Calculated properties

Mg3Cd3S5Te [Cm], As substituting for S (site 3 of 5), 1 in 15 by DFT-LDA -> maximum spin magnetic moment on a single atom 0.224 μ_B
ordered MgGe0.5Si0.5N2(110) surface [Pmn21, #31], 8.4 Å thick film by OFR2 -> calculated smallest direct gap 1.974 eV
La3Sb(111) surface [Pm-3m, #221], 8.5 Å thick film by HSE06 hybrid DFT (remark: doubtful: it includes the strain energy of another functional's geometry) -> surface formation energy 0.8 J m⁻²
LaY2Ni4Zn2(010) surface [C2/m, #12], 4.1 Å thick film by HSE06 hybrid DFT -> work function φ 2.6 eV
Mn2Zn5(001) surface [C2/c, #15], 10.2 Å thick film by DFT (PBEsol) (remark: not the ground state) -> work function φ 4.0 eV
CaAu2Al(11-20) surface [R-3m, #166], 6.7 Å thick film by HSEsol -> calculated band-gap energy 0.0 eV
ordered In0.6Al0.4P(010) surface [Cm, #8], 6.1 Å thick film by r2SCAN meta-GGA -> calculated band-gap energy 1.0 eV [lab value: In0.6Al0.4P (alloy, P63mc): band gap = 2.23 eV (nanostructure, 300 K, photoluminescence)]
Sn2InSbTe5 [P21, #4] by rev-vdW-DF2 (remark: doubtful: it includes the strain energy of another functional's geometry) -> enthalpy of formation -0.2 eV per atom